B1WC run on MgCu2GeTe4 (I-42m), +3% biaxial strain in the (001) plane finished: computed band gap = 0.78 eV
r2SCAN run on rubidium lithium zinc fluoride (RbLiZnF₆) (P312), [0001] axis strained by +1.5%, remaining dimensions unchanged finished: computed band gap = 0.00 eV
GFN1-xTB (tight binding) run on Ge7C (Amm2), -0.8% biaxial strain in the (001) plane finished: computed band gap = 0.00 eV
GW (G₀W₀@HSE06) run on cesium thallium indium chloride (CsTlIn₂Cl₄) (P2/m) finished: computed band gap = 3.97 eV
PBEsol run on C5Ge4Si3 (P3m1) finished: computed band gap = 0.00 eV
HSE06 run on Cu₂BeGeTeSe₃ (P1) finished: computed band gap = 1.23 eV
r2SCAN run on Ta-Mo compound Ta₂Mo (C2/m) finished: computed band gap = 0.00 eV
MGGAC run on SnPbAg₂S₂Se₂ (C2) finished: computed band gap = 1.09 eV
PBEsol run on ZnNbF6 (P312), at 10 GPa finished: computed band gap = 0.00 eV
LDA (VWN) run on β-PbO (Pbcm), -1% biaxial strain in the (100) plane finished: computed band gap = 2.00 eV; vs experiment: unstrained PbO (Pbcm): band gap = 2.7 eV (at an unstated temperature)
HSE06 run on Ca₄N₂ClI (R3̄m), -1.2% biaxial strain parallel to (112̄0) finished: computed band gap = 3.29 eV
r2SCAN run on Co-Pt compound CoPt₈ (I4/mmm), (001)-plane biaxial strain: +1.5%, cell clamped out of plane finished: computed band gap = 0.00 eV
DD-RSH-CAM run on CaRbCsBrI₃ (Imm2), with the lattice vectors of CsRbCaClI₃ finished: computed band gap = 6.44 eV
HSE06 run on Ga₂In₄NPSb₄ (Pmm2) finished: computed band gap = 0.00 eV
LMBJ run on Na2In2Se3Te (C2) finished: computed band gap = 2.66 eV
DD-PBE0 run on Al₃In₂As₃P₂ (Imm2) finished: computed band gap = 1.75 eV
HSE06 run on Mg-La-Ag compound MgLaAg₂ (Fm3̄m) finished: computed band gap = 0.00 eV
evGW0@r²SCAN run on potassium sodium magnesium telluride (KNaMgTe₂) (I4̄m2) finished: computed band gap = 3.21 eV
GW (G₀W₀@HSE06) run on B₃NP₂ (Imm2), uniaxial strain ∥ [001]: +2.4% finished: computed band gap = 1.92 eV
HISS run on lanthanum aluminum silicide (LaAl₂Si₂) (P3̄m1) finished: computed band gap = 0.00 eV
HSE06 run on copper scandium indium oxide (Cu₃Sc₂InO₆) (C2/m) finished: computed band gap = 3.17 eV
HSEsol run on Rh₂SrB₂N (I4/mmm), 2.5 GPa finished: computed band gap = 0.00 eV
r2SCAN run on lead diselenide (I4/mcm), +1.5% biaxial strain parallel to (001) finished: computed band gap = 0.00 eV
HSE06 run on zirconium disulfide (Pbca) finished: computed band gap = 1.85 eV; vs experiment: ZrS2 (1T, P-3m1): band gap = 1.7 eV
r²SCAN+rVV10 run on GeBiTe₂Se (C2) finished: computed band gap = 0.50 eV
r²SCAN50+SOC run on Zn₆Se₅O (Pm), with the lattice vectors of Zn₆S₅O finished: computed band gap = 3.70 eV
PBEsol run on Mg-Hf-Ir-Al compound MgHfIrAl (F4̄3m) finished: computed band gap = 0.00 eV
r2SCAN run on Cu-Co compound Cu₃Co (R3̄m) finished: computed band gap = 0.00 eV
LDA run on Pd-Sn compound Pd₅Sn (C2), with the lattice vectors of Ag₅Sn finished: computed band gap = 0.00 eV
SOGGA11-X run on InAl5As4Sb2 (P3m1) finished: computed band gap = 1.82 eV
optB88-vdW run on GaAlIn2PAs3 (Pmm2) (remark: doubtful: the gap is so narrow that the bands may be crossed or inverted) finished: computed band gap = 0.10 eV
evGW0@PBEsol run on SbOF (Pna21) finished: computed band gap = 5.46 eV